First-principles data

Task: estimate the DFT (r2SCAN) result for hexagonal VB₄N₄ (space group P6₃/mmc).
Answer: magnetic moment per atom 0.00 μB/atom

Task: estimate the DFT (r2SCAN) result for hexagonal scandium cobalt silicide ScCoSi (space group P6̄2m).
Answer: formation enthalpy -0.61 eV atom⁻¹

Q: What does r2SCAN with spin-orbit coupling give for hexagonal tin tantalum molybdenum sulfide SnTa₂MoS₆ (space group P6₃22)?
A: The α_R (CBM, r2SCAN) is 0.59 eV Å, the uniaxial spin fraction at the CB edge (r2SCAN) is 100 %, the overall proportion of CBM spin polarization along one axis from r2SCAN is 100 % and the valley splitting Δ_v of the valence band edge at the r²SCAN level is 0.000 meV.

Q: What does DFT (PBE) give for Sc2NiGe (space group Pnma)?
A: The formation enthalpy is -0.67 eV atom⁻¹.

Q: What does r2SCAN+U give for MgMn2F6 (space group P42/mnm)?
A: The magnetic moment per atom is 0.00 μB/atom.

Q: What does DFT (r2SCAN) give for tetragonal LaCuSbF (space group P4/nmm)?
A: The formation enthalpy is -1.99 eV atom⁻¹.

Q: What does DFT (r2SCAN) give for hexagonal Ti-Pt-Ga compound TiPtGa (space group P6₃/mmc)?
A: The shear modulus μ is 60.1 GPa and the elastic modulus (E) is 161 GPa.

Q: What does DFT (r2SCAN) give for orthorhombic hafnium zirconium germanide Hf₃Zr₂Ge₃ (space group Cmcm)?
A: The magnetic moment per atom is 0.00 μB/atom.

Task: estimate the DFT (r2SCAN) result for monoclinic potassium lithium iron sulfide K₃Li₄Fe₂S₆ (space group C2/m).
Answer: formation enthalpy -1.29 eV atom⁻¹

Q: What does hybrid DFT (HSE06) give for monoclinic Mg₂AlSi₂N₅ (space group Cc)?
A: The calculated smallest direct gap is 4.98 eV.

Task: estimate the DFT (r2SCAN) result for cubic lead manganese hafnium oxide Pb₂MnHfO₆ (space group Fm3̄m).
Answer: cohesive energy per atom 5.44 eV atom⁻¹

Q: What does DFT (r2SCAN) give for α-arsenic tritelluride?
A: The density ρ is 5.74 g/cc, the E_hull (compound itself excluded from the hull) is 1 meV per atom and the cohesive energy per atom is 2.51 eV atom⁻¹.
In the lab, As2Te3 (C2/m) shows a density of 6 g/cm³ (monoclinic, single crystal, 293 K) and a cohesive energy of 2.64 eV per atom (heats of formation).

Task: estimate the hybrid DFT (HSE06) result for monoclinic AlB₃O₆ (aluminum metaborate) (space group C2).
Answer: magnetic moment per atom 0.00 μB/atom

Q: What does r2SCAN+rVV10 give for triclinic lead praseodymium iodide Pb₂PrI₇ (space group P1̄) (remark: 4f levels left out)?
A: The calculated E_gap is 2.82 eV.

Q: What does DFT (r2SCAN) give for orthorhombic sodium rhodium silicide NaRhSi (space group Pnma)?
A: The incompressibility is 104 GPa.

Q: What does r2SCAN+D4 give for hexagonal PF₅ (phosphorus(V) fluoride) (space group P6₃/mmc)?
A: The magnitude of the lattice energy is 39.7 kJ mol⁻¹.

Task: estimate the hybrid DFT (HSE06) result for tetragonal cesium iron fluoride CsFeF₄ (space group P4/mmm).
Answer: volume 17.2 A^3/atom

Task: estimate the r2SCAN+U result for orthorhombic lithium osmium vanadium oxide Li₂OsVO₆ (space group Pnn2).
Answer: largest local moment 1.13 Bohr magnetons, magnetic polarization J 0.00 T and energy of the lowest non-ferromagnetic order relative to the ferromagnetic state -66.4 meV per magnetic atom

Task: estimate the DFT (r2SCAN) result for hexagonal yttrium platinum arsenide YPtAs (space group P6₃/mmc) (NSP calculation).
Answer: incompressibility 122 GPa

Task: estimate the hybrid DFT (HSE06) result for trigonal ordered Rb₁.₅Na₀.₅MoO₄ (space group P3̄m1).
Answer: calculated E_gap 6.28 eV
Experiment gives Rb1.5Na0.5MoO4 (P-3m1) an optical gap of 4.84 eV (UV-vis-NIR diffuse reflectance edge).

Task: estimate the G0W0 with the Wannier-Mott model (from r2SCAN) result for hexagonal lithium strontium phosphide LiSrP (space group P6₃/mmc) (remark: with the Wannier-Mott model standing in for that equation).
Answer: calculated optical energy gap from BSE on top of G0W0 2.49 eV

Q: What does DFT (r2SCAN) give for orthorhombic lithium scandium titanium oxide LiScTiO₄ (space group Ima2)?
A: The formation enthalpy is -3.29 eV atom⁻¹.

Q: What does r2SCAN+U give for tetragonal Co₂O(PO₄) (space group I4₁/amd)?
A: The density ρ is 4.38 g/cc, the E_hull (compound itself excluded from the hull) is 42 meV per atom and the density of states at the Fermi energy is 0.12 per eV per atom.

Q: What does an optimally tuned hybrid with spin-orbit coupling give for CsBaSb (space group P4/nmm)?
A: The calculated E_gap is 1.98 eV.